Calculated properties

Crystal & Space group & System & Theory & Remark & Result & observed \\
\hline
B$_{4}$N$_{3}$P & No. 166 & +1.5% shear strain between [1-100] and [11-20] & HSE06@PBE & - & calculated smallest direct gap 3.904 eV & - \\
SiTiN & No. 31 & - & LAK & doubtful: it includes the strain energy of another functional's geometry & formation energy -0.41 eV per atom & - \\
V$_{2}$FeB$_{2}$ & No. 26 & - & GGA-PBE & - & calculated gap between filled and empty bands at the mesh's k-points, which can be wider than the band gap (0 if under 0.1 eV) 0.00 eV & - \\
SiSn & No. 8 & +1.5% biaxial strain in the (001) plane & GGA-PBEsol & - & energy relative to the unstrained cell 4.167 meV/atom; mean in-plane stress, positive in tension 1.649 GPa & - \\
tungsten sulfoselenide & No. 8 & - & PET-OMAD-S+D3(BJ) (machine-learned potential) & - & volume 17.7 Å³ per atom & - \\
Ga$_{2}$NAs & No. 156 & - & PBE+D3(BJ) & - & density of states within about 0.2 eV of the Fermi level 0.131 states/eV per atom & - \\
ScLuO$_{3}$ & No. 156 & - & SevenNet-0 (machine-learned potential) & - & formation energy -3.55 eV per atom & - \\
L1₁-ordered CuPt & - & on the lattice of NiPt & r²SCAN & - & mean Fermi velocity 8.143 10⁵ m/s & - \\
NbHfO4 & #4 & - & GGA-PBE & - & volume 11.3 Å³ per atom & - \\
Ga$_{2}$B$_{2}$N$_{3}$As & No. 25 & - & r2SCAN+rVV10 & - & calculated band gap 1.25 eV & - \\
GeSi3 & P21/m & at 4.5 GPa & WC & without LO-TO splitting & highest zone-center phonon frequency 522 cm⁻¹ & Si0.75Ge0.25 (diamond-type random alloy, Fd-3m): highest zone-centre phonon 502 cm⁻¹ (film, 300 K, Raman scattering) \\
CuInO2 & P4mm & - & GGA-PBE & - & lattice constant a 3.996 Å; lattice constant c 3.294 Å; density 6.641 g/cm³; mean distance to the nearest neighbour 2.073 Å; shortest distance from O to its first shell of neighbours 2.013 Å; longest distance from O to its first shell of neighbours 2.253 Å & - \\
Ni3Cu2Al5 & P4/mmm & - & GGA-PBEsol & - & volume 12.3 Å³ per atom & - \\
ε-dititanium nitride & - & +3% uniaxial strain along [100] & GGA-PBE & - & volume 12.5 Å³ per atom & unstrained Ti2N (P42/mnm): volume 12.37 Å³/atom (diffraction) \\
rock-salt GaN & Fm-3m & - & MACE-MPA-0 (machine-learned potential) & - & formation energy -0.03 eV per atom & GaN (P63mc): formation enthalpy -160 kJ/mol \\
α-molybdenum digermanide & - & +1.5% biaxial strain in the (001) plane & GGA-PBEsol & - & lattice constant a 6.417 Å; lattice constant b 3.486 Å; lattice constant c 8.484 Å; density 8.441 g/cm³; mean distance to the nearest neighbour 2.594 Å; shortest distance from Mo to its first shell of neighbours 2.558 Å & MoGe2 (Pnma): a = 6.343, b = 3.451, c = 8.582 Å (diffraction, on the paper's own axes); unstrained MoGe2 (β, MoSi2 type, I4/mmm): density 8.91 g/cm³ (calculated from X-ray cell) \\
LiCaPb & No. 187 & - & r²SCAN & - & lowest optical phonon at the zone centre (negative if imaginary) 50.21 cm⁻¹ & - \\
cubic ZrO2 & Fm-3m & - & GGA-PBE & without LO-TO splitting & highest zone-center phonon frequency 546 cm⁻¹ & ZrO2 (monoclinic, P21/c): highest zone-centre phonon 753 cm⁻¹ (powder, Raman spectroscopy) \\
Cu2SSe & R-3m & - & GGA-PBEsol & - & density 6.604 g/cm³; mean distance to the nearest neighbour 2.436 Å; lattice constant a 3.477 Å; lattice constant c 17.16 Å; mean distance from the Cu site to its 6 nearest neighbours 2.466 Å & - \\
B2 PdAl & - & - & rSCAN & - & density of states within about 0.2 eV of the Fermi level 0.304 states/eV per atom; mean Fermi velocity 10.98 10⁵ m/s & - \\
tetragonal BiOCl & P4/nmm & at 2 GPa & PET-OMat-S+D3(BJ) (machine-learned potential) & without LO-TO splitting & highest zone-center phonon frequency 489 cm⁻¹ & - \\
aluminum monoselenide & No. 140 & - & r²SCAN & - & calculated band gap 0.00 eV & - \\
Eu2YCo13C2 & P6/mmm & - & PBE+U & - & net magnetic moment 0.00 μB per atom & - \\
Hf$_{2}$CSi & No. 166 & - & GGA-PBE & doubtful: the k-mesh, or the interpolation on it, may be too coarse & density of states within about 0.2 eV of the Fermi level 0.362 states/eV per atom; mean Fermi velocity 5.801 10⁵ m/s & - \\